Q: What does PBEsol give for Nb$_{4}$As$_{2}$O (space group P$\bar{6}$m2, hexagonal)?
A: The mean atomic volume is 16 Å³ per atom.

Task: estimate the PBEsol result for B2 AlRu (space group Pm$\bar{3}$m, cubic).
Answer: mean atomic volume 13 Å³ per atom
In experiments on it, the volume is 13.39 Å³/atom (diffraction).

Q: What does revPBE+D3(BJ) give for GaSb ((110) biaxial strain, ε = +1.5%)?
A: The mean atomic volume is 29 Å³ per atom.

Task: estimate the MACE-MPA-0 (machine-learned potential) result for LiPt2Sn (space group P63/mmc) (-0.75% biaxial strain in the (0001) plane).
Answer: mean atomic volume 18 Å³ per atom

Task: estimate the SevenNet-0 (machine-learned potential) result for CO$_{2}$ (space group P6$_{2}$22, hexagonal).
Answer: mean atomic volume 8 Å³ per atom
As measured, CO2 (Pa-3) has a volume of 14.82 Å³/atom (150 K, diffraction).

Q: What does WC give for Cs$_{2}$PbSe$_{3}$ (space group C2/m, monoclinic) (pressure: 6 GPa)?
A: The mean atomic volume is 31 Å³ per atom.

Q: What does MEAM (force field) give for CSi3 (space group P-4m2)?
A: The mean atomic volume is 15 Å³ per atom.

Task: estimate the PBE+U result for Ni$_{2}$In$_{3}$V$_{3}$O$_{14}$ (space group P31m, trigonal).
Answer: mean atomic volume 15 Å³ per atom

Task: estimate the MACE-MPA-0 (machine-learned potential) result for SrPbTi$_{2}$O$_{6}$ (space group P4mm, tetragonal) (ordering with P4mm symmetry, 33% of pairs unlike).
Answer: mean atomic volume 13 Å³ per atom

Task: estimate the PET-MAD-S 1.6+D3(BJ) (machine-learned potential) result for Al$_{2}$Se$_{2}$ClBr (space group Pmm2, orthorhombic).
Answer: mean atomic volume 23 Å³ per atom

Q: What does PET-MAD-S 1.6+D3(BJ) (machine-learned potential) give for W$_{3}$MoSe$_{4}$Te$_{4}$ (space group Pmm2, orthorhombic) (uniaxially strained by +1% along [001])?
A: The mean atomic volume is 24 Å³ per atom.

Q: What does PBEsol give for GaAl3P3As (space group R3m) (+1% uniaxial strain along [0001])?
A: The mean atomic volume is 21 Å³ per atom.

Q: What does SevenNet-0 (machine-learned potential) give for Fe$_{3}$Co$_{2}$Pd$_{2}$ (space group R3m, rhombohedral) (uniaxially strained by -1.2% along [0001])?
A: The mean atomic volume is 13 Å³ per atom.

Task: estimate the PBEsol result for TiCoNi$_{2}$Al$_{2}$ (space group Amm2, orthorhombic) (pressure: 4 GPa).
Answer: mean atomic volume 12 Å³ per atom

Task: estimate the PET-OMat-S (machine-learned potential) result for NaCl-type KI (pressure: 1.5 GPa).
Answer: mean atomic volume 42 Å³ per atom
In the lab, KI (Fm-3m) at ambient pressure shows a volume of 43.78 Å³/atom (diffraction).

Task: estimate the GFN1-xTB (tight binding) result for CSi$_{9}$ (space group Cm, monoclinic).
Answer: mean atomic volume 19 Å³ per atom